PET-OMAD-S (machine-learned potential) run on Mo2N (dimolybdenum nitride) (I4_1/amd, #141), under biaxial strain of +1.5% in the (001) plane finished: volume = 12.0 Å³ per atom; vs expt.: unstrained Mo2N (I41/amd): volume = 11.76 Å³/atom (diffraction)
DFT-PBEsol run on ordered NaTa0.5Nb0.5O3 (P4/mmm, #123), -4.5% axial strain along [100] at fixed cross-section finished: mean distance to the nearest neighbour = 2.085 Å, shortest distance from Nb to its first shell of neighbours = 1.884 Å, longest distance from Nb to its first shell of neighbours = 1.973 Å
LAK run on D022 niobium trialuminide finished: volume = 16.1 Å³ per atom
DFT-r2SCAN run on YAlO3 (Imma) finished: density = 5.385 g/cm³, mean distance to the nearest neighbour = 1.956 Å, lattice constant a = 5.202 Å, lattice constant b = 7.412 Å, lattice constant c = 5.243 Å, mean distance from the Y site to its 12 nearest neighbours = 2.629 Å; vs expt.: YAlO3 (orthorhombic, Pnma): density = 5.35 g/cm³ (single crystal, undoped)
DFT-r2SCAN run on Na2MgMn3O8 (R-3m, #166) finished: computed gap between filled and empty bands at the mesh's k-points, which can be wider than the band gap (0 if under 0.1 eV) = 1.62 eV
PBE+U run on SrNi2Si2O8 (P-3m1, #164) finished: largest spin moment on one atom = 2.170 μB
WC run on MnFePt6 (P4/mmm, #123), under biaxial strain of +1.5% in the (100) plane (remark: doubtful) finished: spin polarisation near the Fermi level = 0.79 %
DFT-PBEsol run on CsLuC2O6 (C2/c, #15) finished: formation energy = -2.21 eV per atom
DFT-r2SCAN run on rock-salt lithium chloride finished: Poisson's ratio (Hill average) = 0.229, longitudinal speed of sound in a polycrystal = 5.669 km/s, transverse speed of sound in a polycrystal = 3.359 km/s, elastic Debye temperature = 435.1 K; vs expt.: Poisson's ratio = 0.245 (298 K), longitudinal speed of sound = 5.17 km/s (rock salt, 300 K, Hill average of single-crystal constants, ultrasonic pulse), transverse speed of sound = 3.108 km/s (rock salt, 300 K, Hill average of measured single-crystal constants, ultrasonic pulse), Debye temperature = 422 K (calorimetric, low-temperature limit)
CHGNet 0.3.0 (machine-learned potential) run on LiNiO2 (lithium nickel dioxide) (P4/mmm, #123) finished: bulk modulus = 115 GPa
PET-OMat-S (machine-learned potential) run on ScTaO4 (I41md) finished: bulk modulus = 193 GPa
AM05 run on antifluorite dimagnesium plumbide finished: shear modulus (Hill average) = 19.96 GPa, Young's modulus (Hill average) = 50.63 GPa, elastic constant C11 = 59.46 GPa, elastic constant C12 = 24.95 GPa, elastic constant C44 = 21.99 GPa, Poisson's ratio (Hill average) = 0.269; vs expt.: shear modulus = 28.3 GPa, Young's modulus = 68.2 GPa, C11 = 71.7 GPa, C12 = 22.1 GPa, C44 = 30.9 GPa, Poisson's ratio = 0.21
r2SCAN+rVV10 run on SnZnO2 (P4mm, #99) finished: electron effective mass = 0.52 electron masses
DFT-PBE run on ordered K0.5Li0.5TaO3 (R32, #155) finished: lattice constant a = 5.541 Å, lattice constant c = 13.84 Å, density = 6.821 g/cm³, mean distance to the nearest neighbour = 2.091 Å
DFT-PBEsol run on ZrVSe2Te2, two-dimensional structure finished: spin polarisation near the Fermi level = 62.06 %, largest spin moment on one atom = 1.293 μB
PET-OMat-S (machine-learned potential) run on Fe3CoB4 (Pc, #7) finished: bulk modulus = 253 GPa
optB88-vdW run on ScPd5 (F-43m, #216) finished: density of states within about 0.2 eV of the Fermi level = 0.816 states/eV per atom
DFT-PBE run on Ba2TiSnO6 (P4mm), -2% biaxial strain in the (001) plane finished: lattice constant a = 5.667 Å, lattice constant c = 4.302 Å, density = 6.459 g/cm³, mean distance to the nearest neighbour = 2.132 Å, shortest distance from Ba to its first shell of neighbours = 2.834 Å, longest distance from Ba to its first shell of neighbours = 3.009 Å
DFT-PBE run on Ti2N2O (Cc), -3.6% biaxial strain in the (001) plane (remark: doubtful) finished: electron effective mass = 1.52 electron masses
DFT-PBE run on BaAg2TiSe4 (I222, #23), under biaxial strain of -2% in the (010) plane finished: energy relative to the unstrained cell = 3.139 meV/atom, mean in-plane stress, positive in tension = -0.892 GPa
DFT-PBE run on LiMn2N2F2 (Cm, #8), under biaxial strain of -0.5% in the (001) plane (remark: not the ground state) finished: magnetic moment = 1.00 μB per atom
DFT (LDA) run on KMgSb (P4/nmm, #129), biaxially strained by -4.5% in the (110) plane, cell otherwise fixed finished: lowest optical phonon at the zone centre (negative if imaginary) = 78.41 cm⁻¹
vdW-DF2 run on AlBN2 (P-6m2, #187) finished: computed smallest direct gap = 2.334 eV
DFT (LDA) run on ordered W0.5Mo0.5Te2 (P-6m2, #187), under biaxial strain of -1.5% in the (0001) plane finished: volume = 23.6 Å³ per atom
PET-OMat-S (machine-learned potential) run on ordered Si0.5Sn0.5 (P-3m1, #164) finished: volume = 27.6 Å³ per atom
LAK run on CuMo3 (R-3m, #166) finished: density of states within about 0.2 eV of the Fermi level = 0.769 states/eV per atom
DFT-r2SCAN run on GeSb2Te4 (GST-124), two-dimensional structure finished: electron effective mass = 0.11 electron masses
GW (G0W0 from PBE) run on ordered Sn0.5Si0.5O2 (Cmmm, #65), sheared by +2.25% between the [001] and [010] axes finished: computed smallest direct gap = 4.306 eV
PET-MAD-S 1.6 (machine-learned potential) run on ordered Cd0.5Zn0.5Te (P3m1, #156) finished: elastic constant C44 = 10.07 GPa, Poisson's ratio (Hill average) = 0.348, longitudinal speed of sound in a polycrystal = 3.260 km/s, transverse speed of sound in a polycrystal = 1.574 km/s, elastic Debye temperature = 166.3 K
optB86b-vdW run on MgSO (R3m, #160), under biaxial strain of +1.6% in the (0001) plane finished: volume = 14.9 Å³ per atom
PET-OMat-S (machine-learned potential) run on IrV2RuO6 (R3, #146) finished: volume = 10.7 Å³ per atom
r2SCAN+rVV10 run on HfSnS2Se2 (P3m1, #156), under biaxial strain of +3% in the (0001) plane finished: energy relative to the unstrained cell = 19.72 meV/atom, mean in-plane stress, positive in tension = 4.210 GPa